First-principles data

zinc-blende indium nitride by TPSS → atomic volume 16.0 Å³ per atom; vs experiment: InN (P63mc): volume = 15.39 Å³/atom (diffraction)
BaMgO₄ (space group C2) by WC → calculated energy gap 2.37 eV
Co₂NiCuAl₂In₂ (space group Pmm2), superlattice, 1/1 stacking by PBEsol → average bond length from In to its 8 closest atoms 2.599 angstrom
YGaSiGe (space group P4/mmm), 2 + 2 superlattice by HSE06 → N(E) within ~0.4 eV of EF 0.361 states/eV per atom
Rb2MnBr2Cl2 (space group Cmm2), 2 + 2 superlattice by MGGAC (remark: not the ground state) → total magnetic moment per atom 0.71 μB/atom
Zr4Co4NiPd (space group Pmmm), 1 + 1 superlattice by PET-OMat-S (machine-learned potential) → bulk modulus B0 153 GPa
indium monoselenide (space group Pnnm) by HSE06 → onset energy of strong light absorption (abs. coeff. 10/μm) 2.207 eV, reflectance at 589 nm 35.13 %, optical constant n at 589 nm 3.897, Im(ñ) at 589 nm 0.222, optical constant n at 193 nm 1.746, Im(ñ) at 193 nm 2.075
TaZn₂Tl (space group P4/mmm) by MGGAC → reflectance at 589 nm 51.81 %, optical constant n at 589 nm 4.197, Im(ñ) at 589 nm 2.798, optical constant n at 193 nm 1.436, Im(ñ) at 193 nm 3.141
MoWCr₄ (space group F4̄3m), superlattice, 1/1 stacking by vdW-DF-cx → N(E) within ~0.4 eV of EF 1.322 states/eV per atom
Cr2P (space group Fm-3m) by PBEsol → formation energy per atom -0.09 eV per atom
Ti₆TlInN₂ (space group P4/mmm), superlattice, 2/2 stacking by r²SCAN → theoretical density 7.145 g/cm^3, mean nearest-neighbour distance 2.256 angstrom, unit-cell parameter a 4.230 angstrom, lattice parameter c 16.48 angstrom, average bond length from In to its 12 closest atoms 2.954 angstrom, average bond length from Tl to its 12 closest atoms 2.976 angstrom
WPtAl (space group P4/nmm) by MS2 → N(E) within ~0.4 eV of EF 0.438 states/eV per atom
RhPt₂Al₂ (space group Cmmm) by revTPSS (remark: doubtful: it includes the strain energy of another functional's geometry) → formation energy per atom -0.86 eV per atom
Y₂FeAu (space group P4/mmm) by PET-OMat-S (machine-learned potential) → formation energy per atom -0.36 eV per atom
BaMg₂AuCd (space group I4mm) by HSE06 → formation energy per atom -0.39 eV per atom
Ag₂SnAsSe₂S₂ (space group P1), superlattice, 1/1 stacking by PET-OMAD-S (machine-learned potential) → atomic volume 20.3 Å³ per atom
Mn₂Ga₂Se₅, two-dimensional structure, two monolayers in the same orientation, selenium above selenium by rVV10 → total magnetic moment per atom 1.05 μB/atom
ErPS₄ (space group I4₁/amd) by r²SCAN → total magnetic moment per atom 0.50 μB/atom
BaSrCu₂Si₄ (space group Amm2), superlattice, 1/1 stacking by LDA → N(E) within ~0.4 eV of EF 0.397 states/eV per atom
rhenium ditelluride (space group P6₃/mmc) by rev-vdW-DF2 → N(E) within ~0.4 eV of EF 0.810 states/eV per atom
Ga2Se2Te (space group I41md) by LDA → electron band mass 0.15 m0
BaCaAg₄ (space group Pmmm), superlattice, 1/1 stacking by r²SCAN → theoretical density 6.299 g/cm^3, mean nearest-neighbour distance 2.941 angstrom, unit-cell parameter a 4.056 angstrom, b lattice parameter 4.786 angstrom, lattice parameter c 8.269 angstrom, average bond length from Ba to its 12 closest atoms 3.456 angstrom
LiNbRuPb (space group F4̄3m) by r²SCAN → atomic volume 16.3 Å³ per atom
Ag4InGa (space group Amm2), 1 + 1 superlattice by MACE-MPA-0 (machine-learned potential) → atomic volume 18.7 Å³ per atom
MoWSiGe₃ (space group Amm2), superlattice, 1/1 stacking by r2SCAN-L → atomic volume 14.8 Å³ per atom
Sc₃CuPt (space group P2/m), superlattice, 1/1 stacking by PET-MAD-S 1.6 (machine-learned potential) → Hill-averaged shear modulus GH 33.77 GPa, Young's modulus (Voigt–Reuss–Hill average) 89.82 GPa, Hill-averaged Poisson ratio 0.330, longitudinal acoustic velocity (polycrystalline average) 4.510 km s⁻¹, aggregate shear-wave velocity VS 2.272 km s⁻¹, Debye temperature from elastic wave velocities 279.5 K
MnAsTe₂ (space group R3̄m), superlattice, 4/4 stacking by PBEsol → atomic volume 23.5 Å³ per atom
dinickel boride (space group I4/mcm) by r2SCAN+rVV10 → atomic volume 8.5 Å³ per atom; vs experiment: volume = 8.82 Å³/atom (diffraction)
Ta₅V₅Cu₂ (space group Pmmm), superlattice, 1/1 stacking by r2SCAN+SOC → N(E) within ~0.4 eV of EF 1.183 states/eV per atom
Ir₃PtCo₂ (space group P3m1) by PET-OMat-S (machine-learned potential) → bulk modulus B0 261 GPa
IrPtSi₂ (space group Pmc2₁), superlattice, 3/3 stacking by PBEsol → formation energy per atom -0.77 eV per atom
ZnSnTe₂ (space group R3̄m), superlattice, 2/2 stacking by SG4 → N(E) within ~0.4 eV of EF 0.250 states/eV per atom